Calculated properties

[DFT (PBE)] cubic copper (Fm-3m), at p = 6 GPa: V/N = 11.5 Å3/atom [expt.: Cu (Fm-3m) at ambient pressure: volume 11.81 Å³/atom (diffraction)]
[DFT (r2SCAN)] hexagonal TiWRuC (P-6m2): V/N = 12.6 Å3/atom
[PET-OMat-S+D3(BJ) (machine-learned potential)] brucite MgH2O2, under biaxial strain of +2% in the (0001) plane: V/N = 8.2 Å3/atom [expt.: unstrained MgH2O2 (P-3m1): volume 8.20 Å³/atom (diffraction)]
[DFT (PBE)] rock-salt zirconium(III) nitride, under biaxial strain of +2.4% in the (001) plane: V/N = 12.6 Å3/atom [expt.: unstrained ZrN (Fm-3m): volume 11.99 Å³/atom (diffraction)]
[PET-MAD-S 1.6 (machine-learned potential)] trigonal ScCuS2 (P3m1): V/N = 18.2 Å3/atom [expt.: volume 18.40 Å³/atom (diffraction)]
[PET-OMat-S (machine-learned potential)] rock-salt HfC (Fm-3m), +0.5% biaxial strain in the (110) plane: V/N = 12.6 Å3/atom
[DFT (r2SCAN)] beta-silver monoiodide: V/N = 35.9 Å3/atom [expt.: volume 34.03 Å³/atom (diffraction)]
[DFT (PBE)] TiRuNiAl (P4mm): V/N = 13.6 Å3/atom
[DFT (r2SCAN)] B2 YCu: V/N = 20.8 Å3/atom
[DFT (PBEsol)] ε-iron monosilicide: V/N = 10.7 Å3/atom
[DFT (PBEsol)] trigonal Hf2VCN2 (P3m1): V/N = 10.7 Å3/atom
[PET-OMat-S (machine-learned potential)] rock-salt strontium monosulfide (Fm-3m), at p = 2 GPa: V/N = 26.8 Å3/atom [expt.: SrS (Fm-3m) at ambient pressure: volume 27.27 Å³/atom (diffraction)]
[DFT (LDA)] L12 ScPd3 (Pm-3m): V/N = 14.9 Å3/atom [expt.: volume 15.63 Å³/atom (diffraction)]
[DFT (PBE)] B2 ruthenium monoaluminide (Pm-3m): V/N = 13.5 Å3/atom [expt.: volume 13.39 Å³/atom (diffraction)]
[DFT (PBEsol)] WC-type molybdenum monophosphide, under uniaxial strain of +0.8% in the [0001] direction: V/N = 14.2 Å3/atom [expt.: unstrained MoP (P-6m2): volume 14.35 Å³/atom (diffraction)]
[PET-OMAD-S (machine-learned potential)] wurtzite CuI (P63mc): V/N = 26.4 Å3/atom [expt.: volume 28.51 Å³/atom (diffraction)]
[MACE-MPA-0 (machine-learned potential)] tetragonal Hf2Ge (I4/mcm): V/N = 19.4 Å3/atom
[DFT (PBEsol)] trigonal Ga2AlN3 (P3m1), under biaxial strain of +2% in the (0001) plane: V/N = 11.4 Å3/atom
[SevenNet-l3i5 (machine-learned potential)] tetragonal sodium plumbite (I4/mmm): V/N = 16.3 Å3/atom
[DFT (r2SCAN)] rock-salt magnesium selenide (Fm-3m): V/N = 20.4 Å3/atom
[DFT (LDA)] LiGaGe (F-43m): V/N = 17.1 Å3/atom [expt.: LiGaGe (P63mc): volume 17.07 Å³/atom (diffraction)]
[DFT (PBE)] zinc-blende cadmium(II) selenide, at p = 1.5 GPa: V/N = 28.8 Å3/atom [expt.: CdSe (P63mc) at ambient pressure: volume 28.05 Å³/atom (diffraction)]
[DFT (PBEsol)] rock-salt scandium(III) nitride (Fm-3m), under uniaxial strain of +2.4% in the [110] direction: V/N = 11.3 Å3/atom [expt.: unstrained ScN (Fm-3m): volume 10.94 Å³/atom (diffraction)]
[SevenNet-0 (machine-learned potential)] tetragonal Ag2InGe (P4/mmm): V/N = 19.9 Å3/atom
[PET-OMAD-S (machine-learned potential)] wolframite indium orthotantalate: V/N = 12.1 Å3/atom [expt.: volume 11.98 Å³/atom (diffraction)]
[DFT (PBEsol)] rhombohedral ordered Sc0.75Ga0.25N (R-3m): V/N = 10.7 Å3/atom
[DFT (PBE)] tetragonal TiRuAgGa (I-4m2): V/N = 15.5 Å3/atom
[DFT (PBEsol)] β-cristobalite silicon(IV) oxide (I-42d), under biaxial strain of +0.75% in the (001) plane: V/N = 15.3 Å3/atom [expt.: unstrained SiO2 (P3121): volume 12.58 Å³/atom (diffraction)]
[r2SCAN+rVV10] hexagonal GaBNAs (P-6m2), under biaxial strain of +1% in the (0001) plane: V/N = 16.3 Å3/atom
[DFT (PBE)] wurtzite carborundum, under biaxial strain of +2% in the (0001) plane: V/N = 10.9 Å3/atom [expt.: unstrained SiC (P63mc): volume 10.34 Å³/atom (diffraction)]
[AM05] rhombohedral Ti2CAs (R-3m): V/N = 13.1 Å3/atom
[PBE+D4] tiemannite (mercury(II) selenide), at p = 6 GPa: V/N = 27.1 Å3/atom [expt.: HgSe (F-43m) at ambient pressure: volume 27.98 Å³/atom (diffraction)]